PBE predicts that Dy8Fe2Rh3B12 in C2/m has a volume of 14.2 Å3/atom. MACE-MPA-0 (machine-learned potential) gives Cd3MnSe4 in Pmm2 a volume of 29.2 Å3/atom. Stillinger-Weber (force field) gives Cd5ZnS3Se3 in P3m1 (+1% biaxial strain in the (0001) plane) a volume of 25.5 Å3/atom. rigid-ion Morse (force field) gives GeSiO4 in P-421m (+0.5% uniaxial strain along [001]) a volume of 8.9 Å3/atom. PBE gives NbTi3O8 in C2/m (-0.75% biaxial strain in the (001) plane) a volume of 11.0 Å3/atom. PBE gives hexagonal NiSb (+0.75% (0001) biaxial strain) a volume of 17.8 Å3/atom. In experiments on unstrained NiSb (P63/mmc), the volume is 17.28 Å³/atom (diffraction). PBE+D3(BJ) predicts that the silver gold chloride AgAuCl₂ in P3m1 has a volume of 23.4 Å3/atom. EAM (force field) gives Ti₂CuNiAl₈ intermetallic in P4/mmm a volume of 20.0 Å3/atom.